- CdSe in P63/mmc: GGA-PBEsol density of states within about 0.2 eV of the Fermi level 0.028 states/eV per atom, energy relative to the zinc blende structure 122.9 meV/atom
- CaCuS2 in P4/mmm: PW91 mean Fermi velocity 7.118 10⁵ m/s
- alpha-Ta, -0.5% biaxial strain in the (001) plane: GGA-PBEsol resistivity times mean free path, ρλ (in the basal plane) 4.069 10⁻¹⁶ Ω m², resistivity times mean free path, ρλ (along c) 4.192 10⁻¹⁶ Ω m², energy relative to the unstrained cell 0.731 meV/atom, mean in-plane stress, positive in tension -1.455 GPa
- RbLiI2 in P4/mmm: LDA (remark: doubtful: it includes the strain energy of another functional's geometry) energy of mixing from RbI and LiI in the Fm-3m structure 160.8 meV/atom
- HfSiC2 in R3m, -0.5% biaxial strain in the (0001) plane: MACE-MPA-0 (machine-learned potential) volume 13 Å³ per atom
- rock salt InTe, at 6 GPa: GGA-PBE calculated band gap 0.0 eV [observed: InTe (I4/mcm) at ambient pressure: band gap = 0.22 eV (polycrystal, optical absorption)]
- ZrTiGe in R3m: r²SCAN density 5.783 g/cm³, mean distance to the nearest neighbour 2.561 Å, lattice constant a 3.726 Å, lattice constant c 15.17 Å, mean distance from the Ge site to its 6 nearest neighbours 2.594 Å
- zinc-blende GaAs in F-43m, at 8 GPa: bond-order (force field) volume 21 Å³ per atom [observed: GaAs (F-43m) at ambient pressure: volume = 22.59 Å³/atom (diffraction)]